First-principles data

Within r²SCAN, rhombohedral Al$_2$SiO$_5$ (space group R32) is found to have a formation energy from the elements of -3.18 eV/atom. In the lab, Al2SiO5 (phase not stated) shows a formation enthalpy of -2590.3 kJ/mol (298 K). Within r²SCAN, Zr3W2N8 (space group Cmce) is found to have a formation energy from the elements of -1.12 eV/atom. orthorhombic Lu$_2$HfO$_5$ (space group Cmc2$_1$) was studied in PBE0, where its formation energy from the elements equals -3.67 eV/atom. Within r²SCAN, rhombohedral HfTiMoC$_3$ (space group R$\bar{3}$m) is found to have a formation energy from the elements of -0.68 eV/atom. LiMg3B8C8 (space group P2) was studied in r²SCAN, where its formation energy from the elements equals -0.18 eV/atom. cubic Zr$_3$Al$_3$N (space group Fd$\bar{3}$m) was studied in r²SCAN, where its formation energy from the elements equals -0.94 eV/atom. Within r²SCAN+U, orthorhombic SmCuO$_3$ (space group Pnma) is found to have a formation energy from the elements of -2.26 eV/atom. Within r²SCAN, hexagonal PtPb is found to have a formation energy from the elements of -0.31 eV/atom. In the lab, it shows a formation enthalpy of -69 kJ/mol (give or take 0.034, by direct synthesis calorimetry). Within r²SCAN, trigonal Ti$_3$Fe$_2$Ru (space group P$\bar{3}$m1) is found to have a formation energy from the elements of -0.41 eV/atom. Within r²SCAN+rVV10, RhTe2 (space group Pa-3) is found to have a formation energy from the elements of -0.45 eV/atom. Within r²SCAN, LaSi2 (space group P6/mmm) is found to have a formation energy from the elements of -0.67 eV/atom. When LaSi2 (I41/amd) is measured, the formation enthalpy is -183 kJ/mol (298 K). Within r²SCAN, tetragonal AuI (space group P4$_2$/ncm) is found to have a formation energy from the elements of -0.09 eV/atom. As measured, it has a formation enthalpy of 0.2 kcal/mol (298 K). orthorhombic ZnSi$_2$PN$_5$ (space group Cmc2$_1$) was studied in r²SCAN, where its formation energy from the elements equals -0.82 eV/atom. Er2CoB6 (space group P4/mbm) was studied in r²SCAN, where its formation energy from the elements equals -0.64 eV/atom. Within r²SCAN, hexagonal AgRhO$_2$ (space group P6$_3$/mmc) is found to have a formation energy from the elements of -0.73 eV/atom. La2Th3O9 (space group I-4m2) was studied in HSE, where its formation energy from the elements equals -3.81 eV/atom.